First-principles data

Within r²SCAN+rVV10, the reaction O-H* + NbF5 → O-NbF4* + HF (first ligand exchange) on (101) surface of α-cristobalite SiO$_2$ with 4.9 Q³ silanols per nm² (simulation box cross-sectional area: 1.63 nm2) is found to have a computed thin-slab band gap including surface states before the reaction of 6.71 eV, a computed transition-state bandgap of the thin slab with surface states included of 4.55 eV and a computed energy gap of the reacted thin slab including surface states once any gaseous product has left of 4.19 eV. Within DFT-PBEsol, bcc Mo symmetric tilt Σ9 (221)/[1-10] GB with Mg solute (A = 0.89 nm² per solute) (remark: the same calculation in r2SCAN missed its lab check) is found to have an E$_{seg}$,min (from a bulk Mo substitutional site, negative if bound) of -0.87 eV. L12 Al$_3$Lu was studied in DFT-PBEsol, where its cell parameter a equals 4.144 Å. When it is measured, a = 4.186 Å. Within scalar-relativistic MP2, an isolated neutral Rh–Ag atom pair (vs. E$_{cm}$, classical scattering on the repulsive part of V(r), lowest state found) (remark: not checked against measurements) is found to have a momentum-transfer cross section at 100 eV of 4.94 Å², a momentum-transfer cross section at 300 eV of 3.19 Å², a momentum-transfer cross section at 1000 eV of 1.84 Å² and a momentum-transfer cross section at 3000 eV of 1.02 Å². the Cr⁻ + S channel of DEA to gaseous CrS was studied in CCSD(T)//ωB97X-D3(BJ) (remark: not checked against measurements), where its thermochemical threshold at 0 K equals 2.53 eV. Within HSE06-D3(BJ)//r²SCAN+rVV10, the reaction Ga* + 3 F* + CO(g) → Ga vacancy + GaF3(CO)(g) at a top Ga atom (originally bonded to 3 F and 2 O) on fluorinated β-Ga2O3(010), with 11.6 F per nm² (1.37 nm² cell) (remark: not checked against measurements; the surface is metastable, as it has a lower form) is found to have an energy change of the overall reaction per etched atom of 3.80 eV. Within PBE0-D3(BJ)//ωB97X-D3(BJ), the gas-phase dissociative electron attachment e⁻ + InFBr → InBr + F⁻ (remark: not checked against measurements) is found to have a thermochemical threshold at 0 K of -0.49 eV. Within DFT (r2SCAN), a free-standing [010] nanowire (d = 0.86 nm) of platinum silicide (Pnma) (14-atom Pt$_7$Si$_7$ repeat unit) is found to have a proportion of bulk bonds up to 2.9 Å long missing from the unrelaxed as-cut structure of 30 % and an undercoordinated atom fraction (as cut, before relaxation) of 79 %. Within DFT (r2SCAN), an H atom (neighbours Zn at 1.70 Å (which has 3 O), In at 2.03 Å (5 O); nearest O at 2.49 and 2.59 Å; H at 1.84 Å) at an O vacancy holding two H (charge +1; as two H on metals; the missing O was bonded to 2 In and 2 Zn; nearest metals Zn at 1.8 Å, Zn at 2.4 Å, In at 2.5 Å, In at 2.6 Å and Zn at 2.7 Å) in indium zinc oxide (amorphous, 1 In per 3 Zn) (remark: a learned potential made the glass; the structure isn't a minimum in HSE06; this form is never the stable one in HSE06) is found to have a site-projected s spin magnetisation (PAW sphere) of 0.134 electrons. N on O's site in amorphous In-Ga oxide (In:Ga = 1:2) (at an O site originally bonded to Ga at 1.81 Å, Ga at 1.86 Å, In at 2.06 Å, Fermi level at the conduction band minimum, against ½N2 and ½O2) was studied in hybrid DFT (HSE06) (remark: a learned potential made the glass; not checked against measurements, and a related check on crystals missed; a single hole may be bound too weakly; one site in one model), where its E$_f$ (q = 0) equals 4.69 eV. The etch step F2(g) → F (on a further Si) + F (on the site's neighbour Si and the site's own Sn), with the surface's Si-Sn (the named bond) parted (the first reaction of F2 near the Sn-Si back bond of (*Si)2SnF2; once the site has reacted with 1 F2; Sn in place of the reacting Si atom) on Si(100)-(2×1), with one F on each dimer atom (1.18 nm² cell) was studied in r²SCAN+rVV10 (remark: this method missed its lab check on barriers; another bond may react more easily; the saddle may be that of another motion), where its energy barrier from the adsorbed reactants to the transition state equals 0.02 eV, its barrier height relative to the separated reactants equals -0.17 eV, its reverse barrier height equals 5.68 eV and its overall reaction barrier, taken as the greatest climb from any state to one after it equals 0.02 eV. Within optB88-vdW//rev-vdW-DF2, the dissociation of adsorbed NiHCl into adsorbed NiCl and H on the Al/Ni-terminated NiAl(110) surface (remark: this method puts whole depositions too far uphill) is found to have a reaction energy E$_{rxn}$, non-interacting separate adsorbates of 0.13 eV.